Computed values

PBEsol run on Al6BP7 [R3m, No. 160] finished: bulk modulus = 91 GPa
PBEsol run on Ga7P2As4Sb [R3m, No. 160] finished: lowest optical phonon at the zone centre (negative if imaginary) = 31.95 cm⁻¹, mean lattice thermal conductivity at 300 K = 19.05 W/(m K), lattice thermal conductivity across the c axis at 300 K = 21.77 W/(m K), lattice thermal conductivity along the c axis at 300 K = 13.62 W/(m K), mean lattice thermal conductivity at 300 K with a single isotope of each element = 19.43 W/(m K)
mBEEF run on Pb2ZnS3 [Immm] (remark: doubtful) finished: hole mass (harmonic mean over directions) = 0.301 m_e
r2SCANh run on Cu2ZnSnS3Se [P1, No. 1], +2% [010] uniaxial strain, lateral dimensions fixed finished: theoretical smallest direct gap = 0.955 eV
PBEsol run on magnesium zinc oxide (MgZn5O6) [P-3m1, No. 164] (remark: without LO-TO splitting) finished: highest zone-center phonon frequency = 592 cm⁻¹
HSE06 run on B2PAs [P-4m2, No. 115], ε_biax = +0.75% in the (100) plane finished: theoretical smallest direct gap = 1.946 eV, energy relative to the unstrained cell = 1.816 meV/atom, mean in-plane stress, positive in tension = 3.055 GPa
PET-MAD-S 1.6 (machine-learned potential) run on tungsten molybdenum silicide (W2MoSi) [Ama2, No. 40] finished: volume = 15 Å³ per atom
TM run on MoRh intermetallic [Cmmm, No. 65] finished: density of states within about 0.2 eV of the Fermi level = 0.939 states/eV per atom, mean Fermi velocity = 3.411 10⁵ m/s
r2SCAN run on BaGa2B2O7 [R32, No. 155] finished: mean electron effective mass = 0.56 electron masses
HSE06 run on Li3NbO4 (lithium orthoniobate) [I4/mmm, No. 139] finished: volume = 9 Å³ per atom [measured: Li3NbO4 (C2/m): volume 9.48 Å³/atom (300 K, diffraction)]
RPA@r2SCAN run on TaIrCoAl intermetallic [P4mm, No. 99] (remark: doubtful: it includes the strain energy of another functional's geometry) finished: formation energy = -0.6 eV per atom
PBEsol run on LiH3N3C3O3Cl [R3m] finished: lowest optical phonon at the zone centre (negative if imaginary) = 48.52 cm⁻¹, mean electronic relative permittivity = 2.594, long-wavelength refractive index (mean over directions) = 1.611, birefringence (extraordinary less ordinary index) = -0.297